DFT results

DFT-PBE run on B2 ZrPd finished: formation energy per atom = -0.61 eV/atom [measured: ZrPd (Cm): formation enthalpy -122.6 kJ/mol (high-temperature mixing calorimetry at 1400 K)]
GFN1-xTB (tight binding) run on InGa2As3 (I-4m2) finished: volume per atom = 24.5 Å3/atom
DFT-PBEsol run on Mo7Ag (C2/m), -1% biaxial strain in the (001) plane finished: volume per atom = 15.3 Å3/atom
DFT-PBEsol run on PtSnS4, 2D form finished: ionization potential = 6.13 eV
PET-MAD-S 1.6 (machine-learned potential) run on K2CuAs (Cmcm), at 1.5 GPa finished: volume per atom = 26.2 Å3/atom
MACE-MPA-0 (machine-learned potential) run on LiLaHfTiO6 (F-43m) finished: volume per atom = 12.7 Å3/atom
DFT (LDA) run on ordered ZnS0.75Se0.25 (Pm) finished: calculated band gap = 1.54 eV
GFN1-xTB (tight binding) run on corundum-type Ti2O3 (R-3c), +3% biaxial strain in the (0001) plane finished: volume per atom = 9.7 Å3/atom [measured: unstrained Ti2O3 (R-3c): volume 10.44 Å³/atom (diffraction)]